DFT-PBEsol gives NbZn2Al [#123] a volume of 14.8 Å³/atom. SCAN+rVV10 predicts that TaRh2Al [#123] has a volume of 14.1 Å³/atom. MACE-MPA-0 (machine-learned potential) predicts that Nb2Ni [#140] (biaxially strained by +0.8% in the (100) plane) has a volume of 16.1 Å³/atom. DFT (LDA) gives AgSn2Te3 [Immm] (+2% uniaxial strain along [010]) a volume of 27.9 Å³/atom. DFT (LDA) predicts that SnSiO4 [I-4] (-1.2% uniaxial strain along [100]) has a volume of 15.8 Å³/atom. TM gives half-Heusler ScPtSb [#216] a volume of 21.0 Å³/atom. DFT-r2SCAN predicts that ilmenite-type MnNiO3 has a volume of 9.3 Å³/atom. DFT-PBEsol predicts that ZnO [#186] (biaxially strained by -1% in the (11-20) plane) has a volume of 11.7 Å³/atom. SevenNet-0 (machine-learned potential) predicts that Hf3ZrN2 [#38] has a volume of 15.8 Å³/atom. DFT-r2SCAN gives ScGaAl2N4 [#6] (biaxially strained by -1.5% in the (100) plane) a volume of 11.4 Å³/atom. BEEF-vdW predicts that RbCl2F [#123] (+1% uniaxial deformation along [100]) has a volume of 29.4 Å³/atom. DFT-PBEsol predicts that PtZnF6 [#148] has a volume of 12.4 Å³/atom. Experiment gives PtZnF6 (R-3) a volume of 12.37 Å³/atom (diffraction). DFT-HSE06 gives RhPtGe [#216] a volume of 15.7 Å³/atom. DFT-HSE06 predicts that InGa3AsSb3 [#156] has a volume of 28.9 Å³/atom. DFT-HSE06 gives rock salt InSe (biaxially strained by +0.75% in the (001) plane) a volume of 25.3 Å³/atom. DFT-PBEsol predicts that BaSrLuBiO6 [#216] has a volume of 15.1 Å³/atom. rVV10 gives Co3Si [P63/mmc] (+2.4% uniaxial strain along [0001]) a volume of 10.7 Å³/atom. vdW-DF2 predicts that TaAu2Al [#194] has a volume of 19.4 Å³/atom. DFT-PBEsol predicts that InAl2GaSb4 [I-4] has a volume of 30.3 Å³/atom. DFT-HSE06 gives Rb2NaZnF6 [#225] a volume of 15.5 Å³/atom. DFT (LDA) predicts that NbRuAs [#216] has a volume of 16.7 Å³/atom. DFT-r2SCAN gives Ge3Si6C [#160] a volume of 18.9 Å³/atom. optB88-vdW predicts that MgSnO3 [P21/m] has a volume of 13.9 Å³/atom. vdW-DF-cx predicts that Na3AgO2 [#72] has a volume of 15.0 Å³/atom. As measured, it has a volume of 14.68 Å³/atom (diffraction).